## MgMn₆Sn₃Ge₃ (space group P-6m2)
DFT (PBEsol) results
volume: 15.4 Å³ per atom

## half-Heusler ZrNiSn (space group F-43m), (110) surface, 8.6 Å film
CHGNet 0.3.0 (machine-learned potential) results
surface energy: 1.02 J/m²

## Pb2SSe (space group R-3m), Cl substituting for Se, 1 in 7
optB88-vdW results
remark: doubtful
substitution energy: -0.99 eV

## Pt₄InSb (space group C2/m), (010) face, 5.9 Å thick
DFT (PBE) results
density of states within about 0.2 eV of the Fermi level: 0.625 states/eV per atom

## ZnGa2O4 (space group I41/amd), In substituting for Zn, 1 in 4
DFT (PBEsol) results
substitution energy: 1.52 eV

## C16 Al₂Cu
DFT (PBEsol) results
energy of formation: -0.18 eV per atom
measured: formation enthalpy -9.75 kcal/mol, or -0.141 eV/atom (298 K)

## zinc-blende gallium monoarsenide (space group F-43m)
DFT (PBEsol) results
volume: 22.7 Å³ per atom
measured: volume 22.59 Å³/atom (diffraction)

## Sr₂ZrSnO₆ (space group P4/mbm)
HSE03 results
calculated band gap: 4.02 eV

## Pt₂STe₃ (space group P3m1)
DFT (LDA) results
density of states within about 0.4 eV of the Fermi level: 0.362 states/eV per atom

## InGa₂As₃ (space group Imm2), (100) face, 6.1 Å thick
PBE0@PBE results
calculated band gap: 1.51 eV

## ScGe₂NbO₈ (space group I-4), V_O⁰ (site 1 of 2), supercell of 24 atoms
optB88-vdW results
calculated widest gap near the Fermi level: 1.446 eV
calculated gap between filled and empty levels: 1.446 eV

## MgZnO2 (space group C2/m), neutral O vacancy (next to 3 Mg and 3 Zn), 32-atom cell, from the pure elements
AM05 results
remark: doubtful: it includes the strain energy of another functional's geometry
defect formation energy: 5.17 eV

## SnGeSeTe (space group Pm), sheet, 1 layer
DFT (PBE) results
remark: doubtful
electron affinity: 4.11 eV

## tetragonal hafnium(IV) oxide, Ti_Hf, 1/8 substitution
PET-OMat-S (machine-learned potential) results
substitution energy: 1.76 eV

## HfSnO₄ (space group P2₁/m), (010) face, 3.5 Å thick
HSE06@PBE results
calculated smallest direct gap: 4.545 eV

## Li₂TaNbO₆ (space group R-3)
DFT (PBE) results
calculated band gap: 2.89 eV

## TiRuO4 (space group Cmmm)
DFT (PBEsol) results
net moment: 0.17 μB per atom

## TiSnSSe₃ (space group Cm)
PBE+D3(BJ) results
density of states within about 0.2 eV of the Fermi level: 0.308 states/eV per atom

## InGaAl₂P₄ (space group Cm), (010) face, 7.9 Å thick
DFT (PBE) results
electron affinity: 4.12 eV

## PdAl, (001) film, about 7 Å thick, with Pt for the outermost Al
DFT (PBE) results
mean distance to the nearest neighbour: 2.525 Å
height between the outermost atoms: 5.774 Å
distance from a replaced site to the nearest atom of the rest of the film: 2.509 Å

## MgAg₂Al (space group Fm-3m), (110) face, 6.9 Å thick
EAM (force field) results
surface energy: 0.78 J/m²

## TlAlPSb (space group P3m1)
DFT (PBEsol) results
volume: 28.1 Å³ per atom

## NiFe (space group P2/m), (001) face, 6.2 Å thick
DFT (PBE) results
mean distance to the nearest neighbour: 2.482 Å
distance between the film's outermost nuclei: 4.034 Å
shortest distance between two atoms: 2.481 Å

## WMoS₂Te₂ (space group Cm), isolated sheet, 1 monolayer
DFT (LDA) results
electron affinity: 4.06 eV

## MoWSeTe₃ (space group Pmm2)
rev-vdW-DF2 results
mean distance from W to its 6 nearest neighbours: 2.678 Å

## SnSi (space group Pmma)
DFT (PBE) results
volume: 27.6 Å³ per atom

## MgZnSe₂ (space group P6₃mc), (10-10) face, 3.6 Å thick
DFT (LDA) results
surface energy: 0.52 J/m²

## WMo₃N₂ (space group Imm2), (100) face, 8.4 Å thick
PET-MAD-S 1.6 (machine-learned potential) results
surface energy: 2.15 J/m²

## TaSiC2 (space group P3m1), P substituting for C (next to 3 Si and 1 Ta), 25% P
DFT (PBEsol) results
remark: doubtful: the average over energy may be far from the value at the Fermi level itself, and can even change the other way
density of states within about 0.4 eV of the Fermi level: 0.302 states/eV per atom

## W₇Ta (space group P-4m2)
PET-OMat-S (machine-learned potential) results
volume: 16.7 Å³ per atom

## triiron silicide (space group Fm-3m), (110) face, 5.9 Å thick
DFT (PBEsol) results
work function: 4.92 eV

## Lu2O3 (space group P-3m1)
DFT (PBE) results
calculated band gap: 4.13 eV
measured: Lu2O3 (cubic, Ia-3): band gap 5.8 eV